We ran GLLB-SC on Na2In2GeS6 [Cc] (on the r2SCAN+rVV10 structure) and found that its calculated least direct gap is 4.13 eV. In the lab, Na2In2GeS6 (Cc) shows a band gap of 3.17 eV (powder, 298 K, UV-vis diffuse reflectance).
When K2AgVS4 [Fddd] (on the r2SCAN+rVV10 structure) is calculated with HSE06, the calculated least direct gap is 2.40 eV.